HSE06 hybrid DFT predicts that Ag3 Cs1 Pr2 Te5 (Cmcm, orthorhombic) (remark: 4f levels left out) has a calculated band-gap energy of 1.54 eV.
r2SCAN+rVV10 predicts that the (0001) surface of AlB2-type BaGa2 (P6/mmm) has a surface energy per unit area of 0.98 J/m^2.
r2SCAN+U gives CoFe3(PO4)4 (Pm) a bulk modulus B0 of 61 GPa.
r2SCAN meta-GGA gives beta-potassium silanide a bulk modulus B0 of 14 GPa.
HSE06 hybrid DFT gives Be1 Ca2 N2 (I4/mmm, tetragonal) a calculated band-gap energy of 2.00 eV.
PBEsol+DMFT at 600 K with a fixed double counting predicts that Co1 Sn1 Zr1 (P-62m, hexagonal) has a share of the density of states projected onto magnetic ions at the poorer gap edge in dynamical mean-field theory (0 if there is no gap or a wide band sets it) of 0.00 %.
r2SCAN meta-GGA predicts that SrZnGe2 (Cmcm) has a magnetic moment of 0.00 μB/atom.
G0W0 from r2SCAN predicts that InTeSe (P21/c) has an offset of the lowest direct bandgap above the fundamental bandgap in one-shot GW before excitonic corrections of 0.14 eV.
HSE06 hybrid DFT gives polar corundum gallium ferrite a mean AM spin splitting at the HSE06 level of 0.041 eV.
DFT (PBEsol) gives Ca2 N1 Zn1 (Cmcm, orthorhombic) a magnetic moment of 0.00 μB/atom.
HSE06 hybrid DFT predicts that rock salt yttrium nitride (Fm-3m, cubic) has a calculated direct gap Eg^dir of 1.54 eV. As measured, YN (Fm-3m) has a smallest direct gap of 1.45 eV (powder, optical absorption edge).
r2SCAN meta-GGA gives a (1 0 0)-oriented surface of orthorhombic MnAl6 an E_vac − EF of 3.94 eV.
r2SCAN+U gives cobalt indate (Fd-3m, cubic) an average volume per atom of 12.8 Å^3/atom.
r2SCAN meta-GGA gives In3 La3 Rh2 (C2/m, monoclinic) a mass per unit volume of 7.68 g/cm³, a ΔE vs. competing phases of -2 meV per atom, a cohesive energy (E_coh) of 4.53 eV/atom and a total density of states (TDOS) at EF of 0.49 per eV per atom.
r2SCAN meta-GGA gives a (2 1 0)-oriented surface of sodium hexafluoroarsenate (Fm-3m, cubic) a surface energy per unit area of 0.18 J/m^2.
r2SCAN meta-GGA gives a (1 0 1)-oriented surface of Mo2 O6 Sc1 (P4_2/mnm, tetragonal) a surface energy per unit area of 1.17 J/m^2.
r2SCAN meta-GGA gives a (0001)-oriented surface of Ca1 O6 Si1 Te1 (P312, trigonal) a surface energy per unit area of 1.15 J/m^2.
r2SCAN meta-GGA predicts that MnAl3 (P-1) has a magnetic moment of 0.00 μB/atom.
r2SCAN meta-GGA predicts that Ni5O6 (C2/m) has a mass per unit volume of 6.21 g/cm³, a ΔE vs. competing phases of 44 meV per atom and a cohesive energy (E_coh) of 4.77 eV/atom.
r2SCAN+rVV10 gives O17 Pb15 Ti1 (Pmm2, orthorhombic) a mass per unit volume of 9.25 g/cm³, a ΔE vs. competing phases of 5 meV per atom and a cohesive energy (E_coh) of 4.49 eV/atom.
evGW0 from r2SCAN gives half-Heusler TiPtGe (F-43m) a lowest direct quasiparticle bandgap at the evGW₀ level of 2.15 eV.
DFT (PBEsol) predicts that C2 Cr2 V1 (Cmc2_1, orthorhombic) has a magnetic moment of 0.00 μB/atom.
r2SCAN meta-GGA predicts that Mg1 Mn1 N2 (R-3m, rhombohedral) has a mass per unit volume of 4.92 g/cm³, a ΔE vs. competing phases of -170 meV per atom and a cohesive energy (E_coh) of 4.48 eV/atom.
evGW0 gives Si2H2S3 (P-421c) a calculated band-gap energy of 5.53 eV.
r2SCAN+U gives Fe3 Mg1 O5 (Cmcm, orthorhombic) a magnetic moment of 0.00 μB/atom.
HSE06 hybrid DFT gives Co4 K10 O9 (P1, triclinic) a calculated band-gap energy of 2.94 eV.
HSE06 hybrid DFT predicts that Mn1 Na2 S4 Ti1 (P2/m, monoclinic) has a calculated direct gap Eg^dir of 0.53 eV, a mass per unit volume of 3.03 g/cm³ and a ΔE vs. competing phases of 21 meV per atom.
r2SCAN meta-GGA predicts that Mg2Pd5 (C2/m) has a rigidity modulus of 45 GPa and a Young's modulus of elasticity of 122 GPa.
r2SCAN meta-GGA predicts that Ga7 In1 N8 (Cm, monoclinic) has a rigidity modulus of 102 GPa and a Young's modulus of elasticity of 260 GPa.
r2SCAN meta-GGA gives a (1 0 0)-oriented surface of Bi2 O6 Ra3 (I4/mmm, tetragonal) a surface energy per unit area of 0.40 J/m^2.
r2SCAN meta-GGA predicts that a (0 1 0)-oriented surface of Hf1 Se6 Zr3 (C2/m, monoclinic) has an E_vac − EF of 4.17 eV.
AFQMC on the volume (with the RPA's size correction) gives yavapaiite-type BaTi(PO4)2 a B0 (AFQMC) of 59.3 GPa, an equilibrium volume V0 from auxiliary-field QMC of 13.63 Å^3/atom and a ΔV/V (AFQMC − DFT) of -1.8 %.